DFT results

Calculations on MgZn3TeS3 [P3m1] with HSE yield a theoretical smallest direct gap of 1.50 eV and a theoretical band gap including spin-orbit coupling of 1.18 eV.
Calculations on BiCuF8 [P-1] with HSE06+D3 yield a theoretical smallest direct gap of 3.55 eV, a theoretical band gap including spin-orbit coupling of 3.55 eV, a density of 5.09 g/cm³ and an energy above the lowest-energy combination of other phases of 12 meV per atom.
Calculations on CsYAl2Sb2Te2 [P-3m1] with HSE yield a theoretical smallest direct gap of 1.59 eV and a theoretical band gap including spin-orbit coupling of 0.98 eV.
With HSE, we obtain for Rb2Ga2Se3 [C2/m] a theoretical smallest direct gap of 2.01 eV and a theoretical band gap including spin-orbit coupling of 1.99 eV.
Calculations on ZnGaAlTeSe3 [P1] with HSE yield a theoretical smallest direct gap of 2.37 eV and a theoretical band gap including spin-orbit coupling of 2.25 eV.
Calculations on Mg5Sn3P6Te2 [I-43m] with HSE yield a theoretical smallest direct gap of 1.81 eV and a theoretical band gap including spin-orbit coupling of 1.68 eV.
Calculations on FeGa2Ge [P4_2nm] with r2SCAN+rVV10 yield a theoretical smallest direct gap of 0.22 eV.
Calculations on Ba2Ge3Si [Pnma] with HSE yield a theoretical smallest direct gap of 1.11 eV.
With HSE, we obtain for GaThTe3 [R-3] a theoretical smallest direct gap of 1.54 eV and a theoretical band gap including spin-orbit coupling of 1.45 eV.
Calculations on MoPoTe [P6_3mc] with HSE yield a theoretical smallest direct gap of 1.36 eV and a theoretical band gap including spin-orbit coupling of 0.85 eV.
Calculations on K5CuSb2 [R-3m] with HSE yield a theoretical smallest direct gap of 1.66 eV and a theoretical band gap including spin-orbit coupling of 1.34 eV.
Calculations on InSiO2(AsO4) [C2] with HSE yield a theoretical smallest direct gap of 4.92 eV and a theoretical band gap including spin-orbit coupling of 4.78 eV.
Calculations on Sc3AsSe3 [Pm-3m] with HSE yield a theoretical smallest direct gap of 0.21 eV and a theoretical band gap including spin-orbit coupling of 0.00 eV.
With HSE, we obtain for PrNbO4 [C2/c] (remark: 4f levels left out) a theoretical smallest direct gap of 5.38 eV.
With HSE, we obtain for B7AsO12 [P21/c] a theoretical smallest direct gap of 6.82 eV.
Measurements on Ba3GeO (Pnma) find an optical gap of 0.58 eV (at an unstated temperature, by diffuse reflectance, on a polycrystal). With HSE, we obtain for Ba3GeO [Pnma] a theoretical smallest direct gap of 0.58 eV.
Calculations on HoAuO2 [P6_3/mmc] with HSE (remark: 4f levels left out) yield a theoretical smallest direct gap of 3.60 eV.
As measured, GeO2 (rutile, P42/mnm) has a band gap of 4.68 eV. As measured, GeO2 (α, tetragonal, P42/mnm) has a density of 6.239 g/cm³ (293 K). With HSE, we obtain for germanium dioxide [C2/c] a theoretical smallest direct gap of 5.48 eV and a density of 4.10 g/cm³.
Calculations on AlPO4 [P-1] with r2SCAN+U+rVV10 yield a theoretical smallest direct gap of 6.20 eV.
With HSE, we obtain for Al2Te2Se [C222_1] a theoretical smallest direct gap of 2.48 eV and a theoretical band gap including spin-orbit coupling of 2.31 eV.
Calculations on Na6TlTe2 [P3m1] with HSE yield a theoretical smallest direct gap of 0.36 eV and a theoretical band gap including spin-orbit coupling of 0.20 eV.
Calculations on AsP3S6 [P21/m] with HSE06+D3 yield a theoretical smallest direct gap of 2.95 eV, a theoretical band gap including spin-orbit coupling of 2.83 eV, a density of 2.69 g/cm³ and an energy above the lowest-energy combination of other phases of 21 meV per atom.
Calculations on europium borate [P2_1/m] with HSE yield a theoretical smallest direct gap of 2.82 eV.
With HSE, we obtain for Bi2HgO4 [C2/m] a theoretical smallest direct gap of 3.39 eV.